Calculations on Rh2O3(II)-type In2O3 with HSE06 hybrid DFT yield a V/N of 12 Å3/atom. Experimentally, In2O3 (R-3c) has a volume of 12.61 Å³/atom (diffraction).

Calculations on magnesium cadmium oxide (MgCd2O3) [Cmcm, No. 63] with HSE06 hybrid DFT yield a calculated Eg of 1.7 eV.

With r2SCAN meta-GGA, we obtain for KBO2 [R-3c, No. 167] a high-frequency dielectric constant ε∞ (r2SCAN) of 2.36.

With r2SCAN+rVV10, we obtain for CsTeSe3 [P2_1/c, No. 14] a calculated Kane energy EP of the lowest direct interband transition of 0.40 eV.

With Eliashberg theory (on r2SCAN's linear response, with PBEsol's spin-orbit correction), we obtain for ScW2Al4 intermetallic [I4/mmm, No. 139] a linear specific heat coefficient γel (r2SCAN, incl. any SOC correction) of 7.85 mJ/(mol K²), an anisotropic Eliashberg Tc (r2SCAN, with any spin-orbit correction) of 0.0 K, a λep (r2SCAN, with any SOC correction) of 0.25, a r2SCAN-based isotropic Migdal–Eliashberg critical temperature corrected for spin-orbit interaction where applicable of 0.0 K, a λ⟨ω²⟩ of 162.2 meV² and an ω_log (r2SCAN, with any SOC correction) of 20.5 meV.

Calculations on the (10-11) surface of alpha-Ti [P63/mmc] with r2SCAN meta-GGA yield a surface energy of 2.1 J m-2. In experiments on Ti (P63/mmc), the mean surface energy is 1.7 J/m².

Calculations on the (0 0 1) face of copper titanium telluride (Cu4TiTe4) [I-42m, No. 121] with r2SCAN meta-GGA yield a surface energy of 0.5 J m-2.

With r2SCAN, averaged at 300 K, over all directions, we obtain for chalcopyrite GaAgTe2 an avg. mh* of 0.41 mₑ.

Calculations on Ga4GeSb2Te [I-4, No. 82] with a fit to the RPA's screening (on r2SCAN's bands) yield a range-separation parameter of the model dielectric function of 1.15 Å⁻¹.

Calculations on 1T-SiTe2 [P-3m1] with r2SCAN+D4 yield a charge-current spin polarization Pj (majority spin positive) of 0.00 %, an rms group velocity of electrons at the Fermi energy of 4.79 10⁵ m/s, an a-axis plasma energy ħω_p of 3.98 eV, a Drude plasma frequency for E ∥ b of 3.98 eV, a c-axis plasma frequency of 1.55 eV and an ωp,min over all directions of 1.55 eV.

With r2SCAN meta-GGA, we obtain for strontium aluminum nitride (Sr3AlN3) [P6_3/m, No. 176] a V/N of 19 Å3/atom.

Calculations on MgC4N2H4Cl2 [Cmmm, No. 65] with r2SCAN meta-GGA yield a net magnetization of 0.0 μB per atom.

With r2SCAN meta-GGA, we obtain for scandium nickel phosphide (ScNi4P3) [Pnma, No. 62] (remark: the magnetic order is undecided) a net magnetization of 0.1 μB per atom.

Calculations on Ag2GaAlSe4 [I-4] with DD-RSH-CAM with spin-orbit coupling yield an offset of the lowest direct gap above the band gap calculated with DD-RSH-CAM of 0.00 eV.

With r2SCAN meta-GGA, we obtain for the (2 0 1) face of barium oxide (BaO2) [Pa-3, No. 205] (remark: perhaps lowered by a distortion) a surface energy of 0.3 J m-2.

With r2SCAN+U, we obtain for zinc nickel oxide (ZnNi4O5) [C2/m, No. 12] (temperature: 300, grain: 1) (remark: without scattering by spins) a lattice thermal conductivity along the most conductive direction at room temperature (BTE, r2SCAN+U) of 22.85 W/(m·K), a directionally averaged isotopically pure lattice thermal conductivity κ_lat at room temperature from the Boltzmann transport equation with r²SCAN+U of 19.83 W/(m·K), an a-axis lattice thermal conductivity κ_lat at room temperature (r2SCAN+U, phonon BTE) of 18.75 W/(m·K), a r2SCAN+U phonon thermal conductivity in the b direction at room temperature from the Boltzmann transport equation of 22.85 W/(m·K) and a c-axis lattice thermal conductivity at room temperature from the Boltzmann transport equation with r2SCAN+U of 18.95 W/(m·K).

With r2SCAN meta-GGA, we obtain for ScSbS3 [Pnma, No. 62] a calculated density of 3.69 g/cm³, a formation energy ΔEcp relative to the most competing phases of 1 meV atom⁻¹ and an E_coh per atom of 4.34 eV per atom.

With DD-r2SCANH with spin-orbit coupling, we obtain for ordered CaZr0.25Ti0.75GeO5 [P-1, No. 2] a calculated Eg of 5.6 eV.

Calculations on the (11-23) surface of hcp Hf [P63/mmc] with r2SCAN meta-GGA yield a surface energy of 2.2 J m-2.

With an independent-particle absorption spectrum (r2SCAN, shifted to HSE06's gap), we obtain for Rb2SbF5 [Cmcm, No. 63] (gap: HSE06, wavelength: 589, thickness: 500) a calculated energy of the absorption threshold above the fundamental gap of 0.07 eV, a real refractive index (589 nm) of 1.54 and a Δn(589 nm) of 0.056.

With HSE06 hybrid DFT, we obtain for AlCdSbTe [R3m, No. 160] a calculated lowest direct bandgap of 1.78 eV and a calculated energy gap including spin-orbit interaction of 1.52 eV.

Calculations on TbS2H [P2_1/m, No. 11] with r2SCAN+rVV10 (remark: 4f levels left out) yield a calculated Eg of 2.4 eV.

Calculations on AlSrSiN3 [Cc, No. 9] (temperature: 300) with Boltzmann equation in r2SCAN yield an average κL at room temperature (BTE, r2SCAN) of 18.39 W/(m·K), a lattice contribution to the thermal conductivity along the least conducting axis at room temperature, calculated by solving the BTE with the r²SCAN functional of 16.40 W/(m·K), a κph anisotropy ratio (max/min, 300 K, r2SCAN-BTE) of 1.28, a mean relative phonon linewidth at room temperature (BTE, r2SCAN) of 0.93 % and a relative coherence contribution to the lattice thermal conductivity at room temperature (BTE, r2SCAN) of 1.68 %.

Calculations on ordered Ga0.5Al0.5Br2 [Pnna, No. 52] with HSE06 hybrid DFT yield a calculated lowest direct bandgap of 5.04 eV, a calculated density of 3.11 g/cm³ and a formation energy ΔEcp relative to the most competing phases of -20 meV atom⁻¹.